## Hg3 Ru2 Y1 [P6/mmm]
PET-OMat-S (machine-learned potential) results
lowest optical-branch frequency at the BZ center (negative for an imaginary mode): -45.44 cm⁻¹

## Al1 Cl6 Y1 [C2], -1% biaxial strain in the (001) plane
r2SCAN+D3(BJ) results
CBM effective mass: 1.15 m_e

## Co3 Mn1 [P-6m2], on the lattice of WCo3
r2SCAN results
total magnetic moment per atom: 2.3 μB/atom
measured: unstrained Co0.75Mn0.25 (alloy, Fm-3m): saturation moment per atom 0.5 μB (magnetisation)

## Cr1 N3 Nb1 Ti1 [P3m1], +2.25% biaxial strain in the (10-10) plane
SevenNet-0 (machine-learned potential) results
strain energy per atom: 5.147 meV per atom
⟨σ_∥⟩ (tension positive): 3.882 GPa